Benchmark for C4H14F4N2Si (P21/c)

Volume
- experiment: 8.40 Å³/atom (150 K, diffraction)
- calculated, r2SCAN+rVV10: 7.84 Å³/atom